When CuInSe2 (I-42d) at ambient pressure is measured, the volume is 24.24 Å³/atom (diffraction). We ran vdW-DF2 on copper indium diselenide (CuInSe2) [#6] (at 0.5 GPa) and found that its cell volume per atom is 27 A^3/atom.
We ran PET-OMAD-S (machine-learned potential) on α-quartz GeO2 [P3121] (+3% biaxial strain in the (0001) plane, other dimensions held) and found that its lowest ω_opt(Γ) (< 0 if imaginary) is 108.5 cm⁻¹.